DFT results

Task: estimate the r2SCAN+rVV10 result for Ge2Sn2S3Te (Amm2) (remark: without LO-TO splitting).
Answer: highest phonon wavenumber at q = 0 (without LO–TO splitting) 298 cm⁻¹

Task: estimate the r2SCAN meta-GGA result for Rb2CaMgF6 (Fm-3m) (at 1.5 GPa) (remark: without LO-TO splitting).
Answer: highest phonon wavenumber at q = 0 (without LO–TO splitting) 495 cm⁻¹

Task: estimate the DFT (PBEsol) result for Zn3Zr4Ti (P4/mmm) (remark: without LO-TO splitting).
Answer: highest phonon wavenumber at q = 0 (without LO–TO splitting) 250 cm⁻¹

In the lab, unstrained SrO (Fm-3m) shows a highest zone-centre phonon of 224.2 cm⁻¹ (TO mode).
Task: estimate the r2SCAN meta-GGA result for rocksalt SrO (Fm-3m) ((001)-plane biaxial strain: +1.6%) (remark: without LO-TO splitting).
Answer: highest phonon wavenumber at q = 0 (without LO–TO splitting) 237 cm⁻¹

In experiments on SiO2 (rutile (stishovite), P42/mnm) at ambient pressure, the highest zone-centre phonon is 967 cm⁻¹ (Raman scattering).
Task: estimate the DFT (PBEsol) result for orthorhombic tridymite (SiO2) (C222_1) (external pressure of 4.5 GPa) (remark: without LO-TO splitting).
Answer: highest phonon wavenumber at q = 0 (without LO–TO splitting) 1251 cm⁻¹

Task: estimate the DFT (PBEsol) result for GaAl3As4 (P3m1) (on the lattice of InAl3As4) (remark: without LO-TO splitting).
Answer: highest phonon wavenumber at q = 0 (without LO–TO splitting) 352 cm⁻¹

Task: estimate the r2SCAN meta-GGA result for AgGdO (P4/nmm) (remark: without LO-TO splitting).
Answer: highest phonon wavenumber at q = 0 (without LO–TO splitting) 517 cm⁻¹

As measured, unstrained SiC (3C (zinc blende), F-43m) has a highest zone-centre phonon of 797.5 cm⁻¹ (292 K, FTIR reflectance).
Q: What does DFT (PBEsol) give for 27R-SiC (-1% [0001] uniaxial strain) (remark: without LO-TO splitting)?
A: The highest phonon wavenumber at q = 0 (without LO–TO splitting) is 955 cm⁻¹.